First-principles data

PBEsol gives Na2ScCrSe4 (P2/m) (spins parallel) a net moment of 0.37 μB per atom.
PBEsol gives Pd3In (Pm-3m) a density of states within about 0.2 eV of the Fermi level of 0.826 states/eV per atom and a mean Fermi velocity of 3.515 10⁵ m/s.
r2SCAN gives Sn5Pb2Si3 (Imm2) (+1% biaxial strain in the (001) plane, other dimensions held) a mean distance to the nearest neighbour of 2.706 Å, a shortest distance from Sn to its first shell of neighbours of 2.649 Å and a longest distance from Sn to its first shell of neighbours of 2.892 Å.
PBEsol gives Ag$_{5}$SbO$_{4}$S (P4/nmm) a volume of 16.3 Å³ per atom.
vdW-DF-cx predicts that CrS (P6$_{3}$/mmc) (in the unit cell of CrSe) has a density of states within about 0.2 eV of the Fermi level of 0.474 states/eV per atom, a spin polarisation near the Fermi level of 77.10 % and a largest spin moment on one atom of 3.977 μB. Measurements on unstrained CrS (monoclinic, C2/c) find an ordered moment of 3.4 μB (for Cr, neutron diffraction).
r2SCAN+D3(BJ) gives C$_{10}$H$_{10}$Br$_{4}$N$_{2}$Pt (C2/m) (in the unit cell of C$_{10}$H$_{10}$Cl$_{4}$N$_{2}$Pt) (remark: doubtful) a hole mass (harmonic mean over directions) of 2.212 m_e.
HSE12s predicts that FeB (P-6m2) has a computed band gap of 0.00 eV. Experimentally, FeB (Pnma) has a band gap of 0 eV (a metal, no gap).
PBEsol predicts that CrFe$_{3}$S$_{6}$ (R-3) has a net moment of 0.13 μB per atom.
r2SCAN gives MnRh$_{2}$Ga (Fm-3m) (up-up-down-down magnetic structure) a largest spin moment on one atom of 3.943 μB and an energy relative to the parallel start of 51.01 meV per Mn atom.
OFR2 gives Bi$_{2}$O$_{2}$Se (I4/mmm) a hole mass (harmonic mean over directions) of 0.518 m_e. In experiments on it, the hole mass is 2.41 m_e (single crystal, longitudinal, ARPES).
r2SCAN predicts that FePdCu$_{2}$ (I-4m2) (120° spin spiral) has a net moment of 0.00 μB per atom.
HSE06+D3 predicts that C4H5N3O2 (P1) (-1% uniaxial strain along [010]) has a lattice constant a of 4.052 Å, a lattice constant b of 5.631 Å, a lattice constant c of 6.027 Å, a density of 1.589 g/cm³, a mean distance to the nearest neighbour of 1.169 Å and a shortest distance from C to its first shell of neighbours of 1.079 Å. In experiments on C4H5N3O2 (P1), a = 3.898, b = 5.723, c = 6.267 Å (single crystal, 104.8 K, single-crystal X-ray diffraction, on the paper's own axes).
vdW-DF-cx gives C$_{4}$H$_{12}$CuN$_{2}$O$_{6}$ (C2/c) a largest spin moment on one atom of 0.583 μB.
PET-MAD-S 1.6+D3(BJ) (machine-learned potential) predicts that AlSeCl7 (P1) has a volume of 26.8 Å³ per atom. In the lab, AlSeCl7 (P1) shows a volume of 28.02 Å³/atom (diffraction).
r2SCAN gives Bi2Ge3O9 (P63/m) (+0.5% biaxial strain in the (0001) plane) a lattice constant a of 7.029 Å, a lattice constant c of 9.876 Å, a density of 6.130 g/cm³, a mean distance to the nearest neighbour of 1.802 Å, a shortest distance from Ge to its first shell of neighbours of 1.738 Å and a longest distance from Ge to its first shell of neighbours of 1.781 Å. In the lab, unstrained Bi2Ge3O9 (P63/m) shows a = 7.006, c = 9.786 Å (diffraction).
r2SCAN gives SbNiF$_{6}$ (R-3) (3 GPa) a change in volume of -10.05 %.
HSE06 gives TlMnBr3 (Pm-3m) a computed band gap of 4.32 eV.
TASK predicts that C4H11NO2S (Pmn21) has a hole mass (harmonic mean over directions) of 1.712 m_e.
PET-OMat-S+D3(BJ) (machine-learned potential) gives alpha-SeO$_{2}$ ([100] axis strained uniaxially by -3.6%) a volume of 14.8 Å³ per atom. In experiments on unstrained SeO2 (P42/mbc), the volume is 14.75 Å³/atom (286 K, diffraction).
GW (G0W0 from r2SCAN) gives ordered GaTe$_{0.5}$S$_{0.5}$ (R3m) ([1-100] axis strained uniaxially by -1%) a computed band gap of 1.70 eV.
HSE06 predicts that ordered TiP$_{0.5}$Sb$_{0.5}$ (P6$_{3}$/mmc) ([11-20] axis strained uniaxially by -1%) has a volume of 17.5 Å³ per atom.
HSE06+D3 gives Ga$_{6}$TeSe$_{2}$S$_{3}$ (P3m1) ([1-100] axis strained uniaxially by +0.5%) a lattice constant a of 3.739 Å, a lattice constant c of 24.32 Å, a density of 4.525 g/cm³, a mean distance to the nearest neighbour of 2.419 Å, a shortest distance from Te to its first shell of neighbours of 2.577 Å and a longest distance from Te to its first shell of neighbours of 2.578 Å.
PET-OMAD-S (machine-learned potential) predicts that ordered Mg$_{0.8}$Zn$_{0.2}$Te (R3m) has an energy of formation of -0.73 eV per atom.
LDA predicts that V5IrSi2 (P-4m2) (remark: doubtful: it includes the strain energy of another functional's geometry) has an energy of formation of -0.65 eV per atom.
mBEEF predicts that NbRu2Al6 (Fmmm) (remark: doubtful) has a volume of 14.6 Å³ per atom.
PBEsol gives anatase (TiO$_{2}$) (-1% equibiaxial strain in (001)) an energy relative to the unstrained cell of 2.047 meV/atom and a mean in-plane stress, positive in tension of -2.748 GPa.
PET-OMat-S (machine-learned potential) gives Zn4SSe3 (Amm2) (-1% uniaxial strain along [010]) an energy relative to the unstrained cell of 0.537 meV/atom and a uniaxial stress, positive in tension of -0.778 GPa.
r2SCAN0 predicts that Cd$_{2}$Be$_{4}$Se$_{3}$Te$_{3}$ (P3m1) has a computed band gap of 2.22 eV.
TPSS gives Ta2O5 (I4/mmm) a volume of 19.2 Å³ per atom. Measurements on Ta2O5 (Pmmm) find a volume of 12.73 Å³/atom (diffraction).
HSE06 gives Bi$_{2}$Sn$_{3}$As$_{6}$ (R3m) a density of states within about 0.4 eV of the Fermi level of 0.190 states/eV per atom.
PET-OMat-S (machine-learned potential) gives Ti$_{3}$WCoAl$_{5}$ (P4mm) a bulk modulus of 133 GPa.
MEAM (force field) gives MnFe$_{6}$Co (P4/mmm) ([001] axis strained uniaxially by -0.75%) a volume of 11.7 Å³ per atom.